Calculated properties

With HSE06, we obtain for tetragonal SrSnO₃ (space group I4/mcm, no. 140) a calculated electronic band gap of 3.47 eV. Measurements on SrSnO3 (orthorhombic, Pnma) find an optical gap of 3.88 eV (powder, UV-Vis reflectance). Calculations on BiMg₇Ta₁₆O₄₈ (space group Fmmm, no. 69) with HSE06 yield a calculated electronic band gap of 0.00 eV. With HSE06, we obtain for BaLaCuSe3 (space group Pnma) a calculated electronic band gap of 1.94 eV. With HSE06, we obtain for SnGe2O6 (space group C2/c) a calculated electronic band gap of 4.16 eV. With HSE06, we obtain for alpha-Zr₂N₂S a calculated electronic band gap of 1.42 eV. As measured, Zr2N2S (P63/mmc) has an optical gap of 2.9 eV (film, nanostructure, 99 nm, ellipsometry). With G0W0 with spin-orbit coupling, we obtain for ordered Cd₀.₂₅Zn₀.₇₅Se (space group P-43m, no. 215) a calculated electronic band gap of 2.30 eV. In the lab, Cd0.25Zn0.75Se (alloy, F-43m) shows a band gap of 2.46 eV (film, 15 K, photoluminescence). With r²SCAN, we obtain for YZrSb (space group I4/mmm) a calculated electronic band gap of 0.00 eV. Calculations on PaSbO₅ (space group Cmce, no. 64) with HSE06 yield a calculated electronic band gap of 2.68 eV. With DD-r2SCANH with spin-orbit coupling, we obtain for Mg₈Cd₈OSe₈S₇ (space group Cm, no. 8) a calculated electronic band gap of 2.72 eV. With HSE06, we obtain for BaMg(SeO₃)₂ (space group P2₁/c, no. 14) a calculated electronic band gap of 5.29 eV. Calculations on Ba₂CaWO₆ (space group I4/m, no. 87) with HSE06 yield a calculated electronic band gap of 4.34 eV. As measured, it has an optical gap of 3.6 eV (at room temperature, from the onset of optical absorption). With DD-r2SCANH with spin-orbit coupling, we obtain for AgGa₂AsSe₂ (space group I-4m2, no. 119) a calculated electronic band gap of 0.89 eV. With HSE06, we obtain for RhSn₁₁O₂₄ (space group Pmmm, no. 47) a calculated electronic band gap of 1.98 eV. Calculations on In₂SnTe (space group I-42d, no. 122) with HSE06 yield a calculated electronic band gap of 0.23 eV. Calculations on Sr2HfS4 (space group Pbca) with HSE06 yield a calculated electronic band gap of 2.41 eV. With r²SCAN, we obtain for Pt₆CuSn (space group Fm-3m, no. 225) a calculated electronic band gap of 0.00 eV.